Within SevenNet-0 (machine-learned potential), Li2SnCl6 (Fm-3m) is found to have a volume per atom of 27.6 Å³ per atom.

Within RPBE, AuAg (Pm) is found to have a formation enthalpy of -0.04 eV atom⁻¹. Experimentally, Ag0.5Au0.5 (alloy, Fm-3m) has a formation enthalpy of -0.95 kcal/mol, or -0.0412 eV/atom (solid solution).

AgLiSb2F12 (R-3m) (5 GPa) was studied in HSE06@PBE, where its theoretical bandgap equals 3.65 eV.

Pt4In5Ga3 (P-43m) was studied in AM05 (remark: doubtful: it includes the strain energy of another functional's geometry), where its formation enthalpy equals -0.47 eV atom⁻¹.

Within PBEsol, Hf2ZrTiO8 (Cm) (4 GPa) is found to have an electron effective mass of 0.97 m₀.

Hf2ZrTi2N5 (Imm2) (+1% isotropic strain within the (001) plane) was studied in PET-OMAD-S (machine-learned potential), where its volume per atom equals 10.8 Å³ per atom.

Within PET-OMat-S (machine-learned potential), stishovite (SiO2) (P42/mnm) is found to have a volume per atom of 8.0 Å³ per atom. In the lab, SiO2 (P42/mnm) shows a volume of 7.75 Å³/atom (diffraction).

Within PET-MAD-S 1.6 (machine-learned potential), LaSrBi (Imm2) is found to have a bulk modulus K of 39 GPa.

Within HSE06@PBE, CsAsBr4 (Cmmm) is found to have a theoretical min. direct gap of 2.701 eV.

TiNb2MoN4 (P3m1) (-1% biaxial strain in the (11-20) plane) was studied in PET-MAD-S 1.6 (machine-learned potential), where its volume per atom equals 10.2 Å³ per atom.

Within PBEsol, GaAs (gallium arsenide) (-2% isotropic strain within the (110) plane) (remark: without LO-TO splitting) is found to have a maximum zone-center phonon frequency (no LO-TO splitting) of 276 cm^-1. In experiments on unstrained GaAs (F-43m), the highest zone-centre phonon is 267.5 cm⁻¹ (zone-centre TO phonon).

Within PBE, L10 PtZn (+2% isotropic strain within the (001) plane) (remark: without LO-TO splitting) is found to have a maximum zone-center phonon frequency (no LO-TO splitting) of 185 cm^-1.

Within PBE+D3(BJ), WMoS4 (P-6m2) (0.5 GPa) (remark: without LO-TO splitting) is found to have a maximum zone-center phonon frequency (no LO-TO splitting) of 468 cm^-1.

Within PBEsol, B2 MgAg is found to have an electronic density of states near the Fermi level (within about 0.2 eV) of 0.279 states/eV per atom, a Fermi velocity averaged over the Fermi surface of 12.72 10⁵ m/s, a Hill-averaged shear modulus GH of 31.95 GPa, a Hill-averaged Young's modulus of 83.65 GPa, an elastic stiffness constant C11 of 91.09 GPa and an elastic stiffness constant C12 of 64.00 GPa. In experiments on it, the C11 is 87.2 GPa (beta', single crystal, 77 K) and the C12 is 59.3 GPa (beta', single crystal, 77 K).

Within PBEsol, a two-dimensional (2D) nanosheet of AlI3 (aluminum iodide) (remark: without LO-TO splitting) is found to have a maximum zone-center phonon frequency (no LO-TO splitting) of 348 cm^-1.

Ga4SbN3 (P-43m) was studied in LDA, where its volume per atom equals 14.6 Å³ per atom.

Pt2SSe (P-6m2) was studied in MACE-MPA-0 (machine-learned potential), where its lowest zone-centre optic mode frequency (negative when imaginary) equals -163.7 cm^-1.

HfTiSe4 (Cmmm) was studied in vdW-DF-cx, where its formation enthalpy equals -1.08 eV atom⁻¹.

Within LDA, Fe3PdN (Pm-3m) (+2.4% isotropic strain within the (001) plane) is found to have a net magnetization of 1.59 μ_B/atom.

Ba2SrCaTi4O12 (I4/mmm) (-1% biaxial strain in the (110) plane) was studied in PBEsol, where its E(ε) − E(0) equals 3.066 meV per atom and its average in-plane stress (tensile positive) equals -3.843 GPa.

Within LDA, ZnSiN2 (zinc silicon nitride) (R3m) is found to have a formation enthalpy of -0.97 eV atom⁻¹.

Within PBE, PdAu (Imma) is found to have a theoretical bandgap of 0.00 eV.

SnGeSi6O16 (C2) (-1% biaxial strain in the (010) plane) was studied in PBE+D3(BJ), where its hole eff. mass (directional harmonic avg.) equals 2.977 m₀.

Within r²SCAN, W3MoIr2Cu2 (Pm) (+1.5% isotropic strain within the (010) plane) is found to have a volume per atom of 14.7 Å³ per atom.